monoclinic ordered Sc0.5Ga0.5N (space group P2/m), ε_biax = -1.2% in the (100) plane by r²SCAN -> energy difference ΔE with respect to the unstrained lattice 4.435 meV per atom, average of the two in-plane principal stresses (tension taken as positive) -5.809 GPa
tetragonal Li2TlAlSe4 (space group I-4), ε_biax = -1% in the (001) plane by r²SCAN -> out-of-plane strain ε⊥ for the (001) orientation 1.198 %
hexagonal ZrNiZnAl (space group P-6m2) by SevenNet-0 (machine-learned potential) (remark: without LO-TO splitting) -> highest-frequency Γ mode without LO–TO splitting 304 cm-1
tetragonal CuAl2AsS2 (space group I-4m2), cell parameters taken from CuGa2AsS2 by HSE06 -> calculated direct band gap 1.998 eV
tetragonal HfAu2 (space group I4/mmm) by GGA-PBEsol (remark: without LO-TO splitting) -> highest-frequency Γ mode without LO–TO splitting 148 cm-1
Mg2LuAs2 (space group P-3m1) by PBEsol+SOC -> electronic density of states near the Fermi level (within about 0.2 eV) 0.344 states/eV per atom
cubic GaAsO4 (gallium arsenate) (space group F-43m) by r²SCAN (remark: without LO-TO splitting) -> highest-frequency Γ mode without LO–TO splitting 1089 cm-1
orthorhombic CdSiPSb (space group I212121) by MACE-MPA-0 (machine-learned potential) -> wavenumber of the lowest-lying optical phonon at the Brillouin zone centre (negative if imaginary) 41.87 cm-1
tetragonal VMnGa (space group I4mm) by HSE06 -> V/N 12.4 Å³/atom
monoclinic BaSr2CaSe2S2 (space group P2/m) by PET-OMat-S (machine-learned potential) -> transverse elastic wave velocity in the polycrystal 2.647 km/s, Debye temperature from elastic constants 280.9 K
YRu2P2 (space group I4/mmm) by BEEF-vdW -> electronic density of states near the Fermi level (within about 0.2 eV) 0.399 states/eV per atom
tetragonal ordered HgS0.2Se0.8 (space group I-4m2) by GGA-PBEsol (remark: metallic, and in good metals electrons carry most of the heat; the lattice part leaves out scattering by electrons, so may be too high) -> wavenumber of the lowest-lying optical phonon at the Brillouin zone centre (negative if imaginary) 17.77 cm-1, direction-averaged lattice contribution to the thermal conductivity at 300 K 0.885 W/mK, κL perpendicular to c at 300 K 0.920 W/mK, mean phonon thermal conductivity κph at 300 K, excluding phonon-isotope scattering 0.888 W/mK
trigonal PtNiCuAl3 (space group P3m1), +1.2% axial strain in the [1-100] direction by HSE06 -> V/N 13.2 Å³/atom
monoclinic TaWSe3S (space group Pm) by HSE06+D3(BJ) -> electronic density of states near the Fermi level (within about 0.2 eV) 0.329 states/eV per atom, VRH shear modulus G 52.10 GPa, isotropic Young's modulus in the Voigt–Reuss–Hill (VRH) scheme 124.7 GPa, Poisson's ratio (Voigt–Reuss–Hill average) 0.197
monoclinic NaLi2Nb3O6 (space group Cm) by GW (G₀W₀@HSE06) -> calculated energy band gap 2.65 eV
rhombohedral La2PtSe (space group R-3m) by r2SCAN+SOC -> V/N 28.7 Å³/atom
orthorhombic Hf2SnGeO8 (space group Cmm2) by r²SCAN -> enthalpy of formation -2.74 eV per atom
hexagonal KZnAs (space group P-6m2) by r2SCANh -> V/N 26.4 Å³/atom; vs measured: KZnAs (P63/mmc): volume = 26.43 Å³/atom (diffraction)
triclinic Na2Al2SeS3 (space group P1) by PET-OMat-S (machine-learned potential) -> VRH shear modulus G 10.82 GPa, isotropic Young's modulus in the Voigt–Reuss–Hill (VRH) scheme 26.30 GPa, maximum zone-centre phonon frequency ω_max of the modelled cell 485.1 cm-1, ΔH_mix relative to NaAlSe2 (C2/c) and NaAlS2 (C2/c) 2.452 meV per atom, Poisson's ratio (Voigt–Reuss–Hill average) 0.215, polycrystalline longitudinal elastic wave velocity vl 3.551 km/s
IrAsTe (space group P213) by PET-MAD-S 1.6 (machine-learned potential) -> enthalpy of formation -0.50 eV per atom
monoclinic InGa2Al2Sb5 (space group Cm) by r2SCAN+rVV10+SOC -> calculated direct band gap 0.586 eV
tetragonal YMn2Ga2C (space group P4/mmm) by r²SCAN -> electronic density of states near the Fermi level (within about 0.2 eV) 0.358 states/eV per atom, spin polarisation near the Fermi level 37.10 %, largest local magnetic moment (spin contribution) 2.843 μB
tetragonal ordered Mg0.25Cd0.75At2 (space group I-42m) by r2SCAN+D3(BJ) -> maximum zone-centre phonon frequency ω_max of the modelled cell 265.0 cm-1, ΔH_mix relative to MgAt2 (P42/nmc) and CdAt2 (P42/nmc) 0.447 meV per atom
tetragonal YNbO4 (space group I41/a), +1.5% uniaxial strain along [001], other dimensions held by r2SCAN+D3(BJ) -> static dielectric constant κ 18.3